With r2SCAN-L, we obtain for MoCo3Pt4 (I4/mmm) a volume of 14.0 Å³/atom. Calculations on C6H8N8O8 (No. 12) (pressurized to 1.5 GPa) with HSE06+D3 yield a longest distance from N to its first shell of neighbours of 1.406 Å and a change in volume of -6.217 %. With PBEsol, we obtain for Sc3P2Bi (No. 194) (uniaxial strain ε = -4.5% along [0001]) a theoretical band gap of 0.00 eV. With MACE-MPA-0 (machine-learned potential), we obtain for CaPb2Nb3O9 (No. 164) (remark: without LO-TO splitting) a highest zone-center phonon frequency of 607 cm-1. Calculations on monoclinic BaBiO3 (C2/m) (-1.5% biaxial strain in the (001) plane) with PBEsol yield a volume of 16.1 Å³/atom. When unstrained BaBiO3 (C2/m) is measured, the volume is 16.35 Å³/atom (diffraction). With r²SCAN, we obtain for AuBe5-type UNi5 (+4.5% biaxial strain parallel to (111), zero out-of-plane strain) (remark: without LO-TO splitting) a highest zone-center phonon frequency of 346 cm-1. With GW (G₀W₀@PBE), we obtain for Sr2MgSO6 (Fm-3m) a theoretical band gap of 4.56 eV. With PBEsol, we obtain for LaFeGe3 (No. 107) a volume of 18.3 Å³/atom. Measurements on it find a volume of 19.01 Å³/atom (295 K, diffraction). With r2SCAN+D3(BJ), we obtain for TiSe2 (P63mc) (at 1 GPa) a lattice constant a of 3.519 Å, a lattice constant c of 12.07 Å, a density of 5.278 g/cm³, a mean distance to the nearest neighbour of 2.539 Å, a shortest distance from Se to its first shell of neighbours of 2.537 Å and a longest distance from Se to its first shell of neighbours of 2.544 Å. As measured, TiSe2 (hexagonal, P-3m1) at ambient pressure has a density of 5.26 g/cm³. Calculations on Pt4CoNiCu8 (No. 10) with SOGGA yield a net magnetic moment of 0.15 μB/atom. With r2SCAN+D3(BJ), we obtain for Y3Pd2In3 (P-62m) (-0.8% biaxial strain in the (0001) plane) a volume of 22.8 Å³/atom. With HSE06, we obtain for MoNbSeTe3 (No. 156) (using the MoVSeTe3 cell parameters) a density of states within about 0.4 eV of the Fermi level of 0.182 states/eV per atom, a spin polarisation near the Fermi level of -31.59 % and a largest spin moment on one atom of 0.674 μB.